First-principles data

r²SCAN gives a scandium substitutional on germanium in Y<sub>5</sub>Ge<sub>3</sub> (P6<sub>3</sub>/mcm) (16.7% Sc) (remark: doubtful: the cells may differ in a second way, such as a distortion that only some of them made, so their differences needn't come from the stated change) a mean distance between the dopant and its 11 nearest neighbours of 3.332 Å.
HSE06 predicts that the (110) surface of Ca<sub>3</sub>Al<sub>2</sub>Ge<sub>4</sub> (C2/m) (15.4 Å film) has an electron work function of 3.35 eV.
mBEEF gives a neutral native indium interstitial in In<sub>5</sub>Ga<sub>2</sub>P<sub>3</sub>Sb<sub>4</sub> (Cm) (42-atom cell) (remark: doubtful) a total magnetization of the cell of 0.051 μB and a maximum site-projected spin moment of 0.009 μB.
HSEsol predicts that the (10-10) surface of SrZn2 (P63/mmc) (10.0 Å film) has a theoretical E<sub>gap</sub> of 0.00 eV.
r2SCAN+D3(BJ) gives a neutral rubidium vacancy (8-fold site) in Rb<sub>2</sub>AsP<sub>2</sub> (Fmmm) (50-atom cell) (remark: doubtful: the moment doesn't fit the electron count, so bands are partly filled on this k-mesh) a theoretical width of the largest electronic gap close to E<sub>F</sub> of 0.893 eV and a theoretical HOMO-LUMO gap of 0.000 eV.
HSE06 gives Ta substituting for Nb in TiNb2V2B6 (Cmmm) (1 in 8) an electronic density of states near the Fermi level (within about 0.4 eV) of 0.187 states/eV per atom.
sX-LDA predicts that a sheet of WSSe (Pnnm) (1 layer) has a theoretical smallest valence-to-conduction band gap at the same k-point of 1.923 eV. As measured, WSSe (alloy, P63/mmc) has an optical gap of 1.77 eV (1 layer, micro-photoluminescence peak).
PBEsol+DMFT predicts that Mg substituting for Mn in MnFe2Al (I4/mmm) (1 in 8) has a largest screened d-shell local moment in the paramagnetic phase of 2.355 μB and an instantaneous d-shell moment (maximum over sites) of 2.814 μB.
r²SCAN predicts that Ir substituting for Sr in infinite-layer SrCuO2 (P4/mmm) (1 in 8) has an energy of substitution of 7.68 eV.
vdW-DF2 gives a neutral Ni interstitial in Hf2Ni2Si3 (P21/m) (28-atom cell, from the pure elements) (remark: doubtful: it includes the strain energy of another functional's geometry) an E<sub>form</sub> of 2.63 eV.
LDA predicts that Ge2SnF8 (C2/m) has a CBM effective mass of 1.28 m_e.
PET-OMat-S (machine-learned potential) predicts that Fe<sub>3</sub>Co<sub>2</sub>Ni (P3m1) (remark: not the ground state) has an elastic constant C<sub>44</sub> of 60.37 GPa, a Poisson's ratio (Voigt–Reuss–Hill average) of 0.282, an aggregate compressional wave velocity V<sub>P</sub> of 5.067 km/s, an isotropic aggregate V<sub>S</sub> of 2.792 km/s and a Debye temperature from elastic wave velocities of 417.5 K.
HISS gives the (110) surface of ordered Rb<sub>0.2</sub>K<sub>0.8</sub>F (C2/m) (10.8 Å film) an E<sub>vac</sub> − E<sub>CBM</sub> of 0.75 eV.
r²SCAN gives a gold substitutional on platinum (6-fold site) in AuBe5-type UPt<sub>5</sub> (20% Au) (remark: doubtful: the cell isn't fully relaxed) an electronic density of states near the Fermi level (within about 0.4 eV) of 1.493 states/eV per atom, a degree of spin polarisation around E<sub>F</sub> of 79.18 %, a total magnetization of the cell of 1.32 μB and a maximum site-projected spin moment of 1.775 μB.
r2SCAN+D3(BJ) predicts that a 2D sheet of Sn<sub>2</sub>ZnO<sub>3</sub> (Pmn2<sub>1</sub>) (1 layer) (remark: doubtful) has a hole effective mass m<sub>h</sub>* harmonically averaged over directions of 2.155 m_e.
vdW-DF-cx predicts that a cobalt substitutional on nickel (14-fold site) in Ni<sub>2</sub>Ge (P6<sub>3</sub>/mmc) (1 in 24) has an electronic density of states near the Fermi level (within about 0.4 eV) of 0.597 states/eV per atom.